r2SCANh predicts that Sn₂P₂S₆ (Pc) (using the r²SCAN-relaxed structure) has a calculated energy band gap of 2.9 eV.
CAM-B3LYP gives Ca₁₂Al₁₄O₃₃ (I-4) (using the r²SCAN-relaxed structure) a calculated energy band gap of 6.1 eV. Experiment gives Ca12Al14O33 (I-43d) a band gap of 6.5 eV (undoped insulator, to cage conduction band).
r2SCANh gives K₃Nb₂AsSe₁₁ (Cc) a calculated energy band gap of 2.0 eV.
mTASK predicts that Pb₂V₂O₅(SeO₃)₂ (P-1) (using the r²SCAN-relaxed structure) has a calculated energy band gap of 3.1 eV. As measured, Pb2V2O5(SeO3)2 (triclinic) has a band gap of 2.39 eV.
r2SCANh predicts that Na₂Ti₂As₂O (I4/mmm) has a calculated energy band gap of 0.5 eV.
r2SCAN, corrected for spin-orbit coupling gives Pr2Te4O11 (C2/c) (remark: 4f levels left out) a calculated energy band gap of 3.8 eV.
G₀W₀@r2SCAN+U predicts that ilmenite FeTiO₃ (geometry: r2SCAN+U) has a calculated energy band gap of 1.8 eV.
an optimally tuned hybrid with spin-orbit coupling predicts that corundum-type Mg4Ta2O9 (P-3c1) (on the r2SCAN structure) has a calculated energy band gap of 7.1 eV.
PBE0 gives rhombohedral CsGeBr₃ a calculated energy band gap of 2.9 eV.
an optimally tuned hybrid with spin-orbit coupling predicts that trirutile ZnSb₂O₆ (using the r²SCAN-relaxed structure) has a calculated energy band gap of 3.5 eV. When it is measured, the band gap is 3.38 eV (tri-rutile, single crystal, optical absorption).
HSEsol gives 2H-MoSe2 (P63/mmc) a calculated energy band gap of 1.5 eV. Experiment gives it a band gap of 1.1 eV (n-type).
HSE06 gives hexagonal InGaO3 (P63/mmc) (on the r2SCAN structure) a calculated energy band gap of 3.3 eV. When InGaO3 (β-Ga2O3 type, C2/m) is measured, the band gap is 3.3 eV (approximate).
r2SCAN0 predicts that orthorhombic SiSe2 (Ibam) (on the r2SCAN+rVV10 structure) has a calculated energy band gap of 3.5 eV. In experiments on SiSe2 (phase not stated), the band gap is 2.4 eV.
r2SCAN0 gives Fe₂MnGa (Fm-3m) a calculated energy band gap of 0.0 eV.
G₀W₀@r2SCAN predicts that orthorhombic GeS (Pnma) (lattice parameters and atomic positions from r2SCAN+rVV10) has a calculated energy band gap of 1.9 eV. Experiment gives GeS (Pnma) a band gap of 1.65 eV (orthorhombic, direct).
HSE06 gives double perovskite Ba₂MgWO₆ (using the r²SCAN-relaxed structure) a calculated energy band gap of 4.3 eV.